First-principles data

PBE predicts that NiAs-type PtSn (P63/mmc) has a mean atomic volume of 20.9 Å³/atom. As measured, it has a volume of 19.78 Å³/atom (diffraction).